CeSF [P4/nmm, #129], (001) face, 13.8 Å film | PBEsol+SOC | mean density of states in a window of roughly ±0.2 eV centred on EF: 2.239 states/eV per atom | highest spin moment of any atom: 0.887 Bohr magnetons | largest magnitude of the atomic orbital moment μL: 0.917 Bohr magnetons
WMoGe2Si2 [Amm2, #38], (010) face, 9.2 Å film | N12 | calculated electronic band gap: 0.0 eV
ZrSn2S2Se4 [Cm, #8] | rSCAN | calculated direct band gap: 1.111 eV
CdSnO2 [Pmm2, #25], V_{Cd}[0] (site 1 of 2), 24-atom cell | rev-vdW-DF2 (remark: doubtful: a label or description may not fit the structure that was computed) | calculated highest occupied to lowest unoccupied eigenvalue gap: 0.000 eV
In3Ga4AsSb6 [P1], neutral In vacancy (site 3 of 3), 28-atom cell, from the pure elements | HSE (remark: doubtful: it includes the strain energy of another functional's geometry) | ΔEf: 2.9 eV
MgCdZn3Te5 [Imm2, #44], (100) face, 4.4 Å film | r²SCAN | surface formation energy: 0.3 J m⁻²
Ca2Pt2In [C2/c, #15] | PET-OMAD-S (machine-learned potential) | B0: 75 GPa
CuFeSb [P4/nmm, #129], (100) face, 9.6 Å film | r²SCAN | mean nearest-neighbor separation: 2.588 Å | geometric slab thickness excluding atomic radii: 8.060 Å | minimum nearest-neighbour distance: 2.495 Å
VCoNi2Si5 [Imm2, #44] | HISS | calculated electronic band gap: 0.0 eV
Fr6Rb2Cu5Ag3 [Fmmm, #69] | GGA-PBEsol | GH: 6.31 GPa | Young's modulus (Voigt–Reuss–Hill average): 15.82 GPa | Γ-point frequency of the computational cell's topmost phonon branch: 77.03 cm⁻¹ | energy of mixing ΔE_mix (reference states: Fr3RbAg4 and Fr3RbCu4, both in space group Pmmm): 2.035 meV atom⁻¹ | Poisson's ratio (Voigt–Reuss–Hill average): 0.254 | speed of sound (longitudinal, polycrystalline): 1.792 km/s
CaIrP [P213], Au substituting for Ir, 1 in 8 | r²SCAN | substitutional energy: 0.9 eV
TaRh2 [Pnma, #62], (001) face, 4.1 Å film | PBEsol+DMFT | largest persistent d-electron local moment in the paramagnet: 0.069 Bohr magnetons | largest equal-time local magnetic moment of any d shell: 1.246 Bohr magnetons | effective mass enhancement: 1.106
Zn2TiO4 [P4322], Hf substituting for Ti, 1 in 4 | HSE (remark: doubtful: it includes the strain energy of another functional's geometry) | substitutional energy: -1.0 eV
PaCl4, (001) thin film, about 8 Å thick, with I for the outermost Cl | r²SCAN | EA: 4.8 eV
CaCu5-type SrPt5, Ni_{Pt} (6-fold site), 1 in 30 | r²SCAN | lattice parameter a: 5.440 Å | c lattice constant: 4.343 Å | mean dopant–neighbour distance over the 6 closest atoms: 2.617 Å | volumetric strain based on volume per atom: -0.706 %
GaAl3N3P [Amm2], neutral P vacancy, 64-atom cell, from the pure elements | r²SCAN | ΔEf: 0.2 eV
wolframite-type InVO4 [P2/c], Cu substituting for In, 1 in 4 | r²SCAN+rVV10 | substitutional energy: 4.0 eV
fluorite-type PtSn2, W_{Sn}, 1 in 16 | r²SCAN | lattice parameter a: 6.459 Å | mean dopant–neighbour distance over the 4 closest atoms: 2.625 Å | volumetric strain based on volume per atom: -1.149 %
Ag3TeSe2SF [Cm, #8] | r²SCAN | average electron effective mass: 0.41 m0
Pd7ZnAs2Te2 [I4/mmm, #139], V_{Pd}[0] (10-fold site), 24-atom cell, from the pure elements | MS-B86bl (remark: doubtful: it includes the strain energy of another functional's geometry) | ΔEf: 1.7 eV
TiNi6Ge [P4/mmm], neutral Ge vacancy, 32-atom cell | MS-B86bl | mean density of states in a window of roughly ±0.4 eV centred on EF: 0.781 states/eV per atom
Zn2SiO4 [I-42d] | HSE | lattice parameter a: 7.047 Å | c lattice constant: 6.482 Å; vs observed: a = 7.007, c = 6.464 Å (diffraction structure refinement)
Mg2Cd3S5 [I-4m2, #119], (100) face, 6.1 Å film | HSE | EA: 3.4 eV
SrAl, (11-20) thin film, about 9 Å thick | GGA-PBEsol | WF: 3.2 eV
Sc2Zr2Se5S [Pm] | SCAN | mean density of states in a window of roughly ±0.4 eV centred on EF: 0.275 states/eV per atom
LaPdGeP [P4/nmm, #129], V_{P}[0], 32-atom cell, from the pure elements | HSE (remark: doubtful: it includes the strain energy of another functional's geometry) | ΔEf: 1.5 eV
TaTe2H [R3m, #160] | r²SCAN+D3(BJ) | lattice parameter a: 3.591 Å | c lattice constant: 21.99 Å
HgSbTeI [Cm], Al substituting for Hg, 1 in 6 | HSE (remark: doubtful: it includes the strain energy of another functional's geometry) | substitutional energy: 0.4 eV
RbSe [P31m, #157], Cs_{Rb} (site 1 of 2), 1 in 18 | HSE | substitutional energy: 0.0 eV
Ti3Ir3Si2Ge [P-6, #174] | MS-PBEl (remark: doubtful: it includes the strain energy of another functional's geometry) | energy of mixing ΔE_mix (reference states: TiIrGe and TiIrSi, both in space group P-62m): -14.16 meV atom⁻¹
CaHfNi2 [P4/mmm, #123], (110) face, 9.1 Å film | r²SCAN | mean nearest-neighbor separation: 2.620 Å | geometric slab thickness excluding atomic radii: 7.641 Å | minimum nearest-neighbour distance: 2.484 Å
Rb4KF5 [I4/m, #87], (110) face, 12.4 Å film | r²SCAN+rVV10 | EA: 0.4 eV